{"compound": "trigonal Ge3N4", "space_group": "P31c", "system": "neutral interstitial N (N_i), 28-atom cell", "method": "PBEsol+D3(BJ)", "net spin moment of the cell [μB]": 1, "largest spin moment on one atom [μB]": 0.726}
{"compound": "HfZrCrN3", "space_group": "P3m1", "system": "neutral Cr-on-Zr antisite, 24-atom cell", "method": "PBE", "density of states within about 0.4 eV of the Fermi level [states/eV per atom]": 0.371, "spin polarisation near the Fermi level [%]": 1.99, "net spin moment of the cell [μB]": 11.32, "largest spin moment on one atom [μB]": 2.591}
{"compound": "orthorhombic La2HgPbSi2 (010) surface", "space_group": "Imm2", "system": "6.8 Å film", "method": "PBEsol", "mean distance to the nearest neighbour [Å]": 2.773, "distance between the film's outermost nuclei [Å]": 4.978, "shortest distance between two atoms [Å]": 2.461}
{"compound": "3R-WS2", "method": "LDA", "hole mass (harmonic mean over directions) [m_e]": 0.666, "measured": "WS2 (single layer, P63/mmc): hole mass 0.4 m_e (monolayer, film, 110 K, ARPES)"}
{"compound": "MnPtSe3S", "system": "ultrathin sheet", "method": "HSEsol", "largest spin moment on one atom [μB]": 3.642}
{"compound": "rhombohedral Sb2Se3", "system": "ultrathin sheet, 3 layers", "method": "LDA", "electron affinity [eV]": 5.3, "measured": "Sb2Se3 (Pnma): electron affinity 4.15 eV"}
{"compound": "tetragonal ThSc", "space_group": "P4/mmm", "method": "PET-MAD-S 1.6 (machine-learned potential)", "shear modulus (Hill average) [GPa]": 24.01, "Young's modulus (Hill average) [GPa]": 61.85, "Poisson's ratio (Hill average)": 0.288, "longitudinal speed of sound in a polycrystal [km/s]": 3.169, "transverse speed of sound in a polycrystal [km/s]": 1.730, "elastic Debye temperature [K]": 187.7}
{"compound": "GaAlNAs", "space_group": "R3m", "system": "(11-20) surface, 5.4 Å film", "method": "PBE", "surface energy [J/m2]": 0.5}
{"compound": "ThCr2Si2-type BaPd2As2 (100) surface", "system": "9.0 Å film", "method": "PBE", "surface energy [J/m2]": 0.6}
{"compound": "cubic CoTi (110) surface", "space_group": "Pm-3m", "system": "8.3 Å film", "method": "PBEsol", "remark": "doubtful", "mean distance to the nearest neighbour [Å]": 2.448, "distance between the film's outermost nuclei [Å]": 6.347, "shortest distance between two atoms [Å]": 2.348}
{"compound": "rhombohedral BeZn", "space_group": "R-3m", "method": "PBE", "computed band gap [eV]": 0.0}
{"compound": "Ba2ZrSnO6", "space_group": "Fm-3m", "method": "HSE06", "computed widest gap near the Fermi level [eV]": 5.481, "computed gap between filled and empty levels [eV]": 5.481, "measured": "BaZr0.5Sn0.5O3 (alloy, Pm-3m): band gap 4.2 eV (UV-vis diffuse reflectance at room temperature)"}
{"compound": "FeTeS", "space_group": "P21/c", "method": "MACE-MPA-0 (machine-learned potential)", "remark": "without LO-TO splitting", "highest zone-center phonon [cm-1]": 346}
{"compound": "PtPdSe2S2", "space_group": "Pc", "system": "sheet, 1 layer", "method": "rev-vdW-DF2", "mean distance to the nearest neighbour [Å]": 2.305, "height between the outermost atoms [Å]": 5.419, "lattice constant a [Å]": 5.591, "lattice constant b [Å]": 5.722}
{"compound": "wolframite-type ScNbO4", "space_group": "P2/c", "system": "(001) surface, 5.1 Å film", "method": "r2SCAN", "surface energy [J/m2]": 1.3}
{"compound": "monoclinic IrPtGeSi", "space_group": "P21/m", "method": "LDA", "density of states within about 0.2 eV of the Fermi level [states/eV per atom]": 0.157}
{"compound": "cubic MnRh (110) surface", "space_group": "Pm-3m", "system": "16.9 Å film", "method": "PBEsol", "mean distance to the nearest neighbour [Å]": 2.555, "distance between the film's outermost nuclei [Å]": 14.91, "shortest distance between two atoms [Å]": 2.476}
{"compound": "hexagonal MgTiB4", "space_group": "P6/mmm", "method": "PBEsol", "density of states within about 0.4 eV of the Fermi level [states/eV per atom]": 0.164}
{"compound": "hexagonal LuAl3 (10-10) surface", "space_group": "P63/mmc", "system": "10.5 Å film", "method": "LDA", "work function [eV]": 3.7}
{"compound": "AgCu", "space_group": "C2/m", "system": "(001) surface, 17.2 Å film", "method": "r2SCAN", "computed band gap [eV]": 0.0}
{"compound": "ThCr2Si2-type BaRh2As2", "system": "As-site P (PAs), 1 in 10", "method": "LAK", "remark": "doubtful: it includes the strain energy of another functional's geometry", "substitution energy [eV]": -0.4}
{"compound": "ilmenite-type LiNbO3", "space_group": "R-3", "system": "neutral Nb-on-Li antisite, 40-atom cell", "method": "PBEsol", "net spin moment of the cell [μB]": 1.994}
{"compound": "SnSi2GeO8", "space_group": "C2", "method": "PW91", "volume [Å³/atom]": 15}
{"compound": "B20 CoSi (001) surface", "system": "6.6 Å film", "method": "optB86b-vdW", "remark": "doubtful: it includes the strain energy of another functional's geometry", "surface energy [J/m2]": 2.3}
{"compound": "orthorhombic Te (100) surface", "space_group": "Cmmm", "system": "4.5 Å film", "method": "LDA", "remark": "doubtful", "density of states within about 0.2 eV of the Fermi level [states/eV per atom]": 0.947}
{"compound": "fcc Ni", "method": "PBE", "density of states within about 0.4 eV of the Fermi level [states/eV per atom]": 1.481, "spin polarisation near the Fermi level [%]": -69.50, "largest spin moment on one atom [μB]": 0.674, "measured": "ordered moment 0.62 μB (for Ni, neutron scattering)"}
{"compound": "rhombohedral Zr4CN3", "space_group": "R-3m", "system": "N-site O (ON) (site 2 of 2), 8.33% O", "method": "PBEsol", "lattice constant a [Å]": 3.245, "lattice constant c [Å]": 31.68, "mean distance from the doped site to its 6 nearest neighbours [Å]": 2.341, "change in volume per atom [%]": 0.066}
{"compound": "SnGeO4", "space_group": "Cmmm", "system": "(010) surface, 13.1 Å film", "method": "SevenNet-0 (machine-learned potential)", "surface energy [J/m2]": 0.9}
{"compound": "TaSe2", "system": "ultrathin sheet", "method": "PBE", "work function [eV]": 5.4}
{"compound": "monoclinic Co4HfZrSi4", "space_group": "C2/m", "method": "PBE", "shortest distance between two atoms [Å]": 2.237}
{"compound": "orthorhombic TiSi (100) surface", "space_group": "Cmmm", "system": "5.4 Å film", "method": "LDA", "remark": "doubtful: it includes the strain energy of another functional's geometry", "surface energy [J/m2]": 2.0}
{"compound": "alpha-Ta2C", "space_group": "P-3m1", "system": "(10-10) surface, 5.4 Å film", "method": "PBE", "remark": "doubtful: it includes the strain energy of another functional's geometry", "surface energy [J/m2]": 3.6}